Simulation summary

formula & symmetry & case & measured & method & volume [Å³/atom] \\
\hline
rhombohedral Ga (gallium) & R-3m, rhombohedral & -0.75% biaxial strain in the (0001) plane & unstrained Ga (Cmcm): volume = 18.68 Å³/atom (257 K, diffraction) & PET-MAD-S 1.6 (machine-learned potential) & 21.2 \\
orthorhombic CaVO3 & - & - & - & DFT (r2SCAN) & 10.7 \\